DFT results

- 3C-SiC, -2% biaxial strain in the (001) plane: MACE-MPA-0+D3(BJ) (machine-learned potential) volume 10.1 Å^3/atom; vs expt.: unstrained SiC (F-43m): volume 10.35 Å³/atom (diffraction)
- Zr5NiSb3 (P63/mcm): DFT (PBE) volume 20.8 Å^3/atom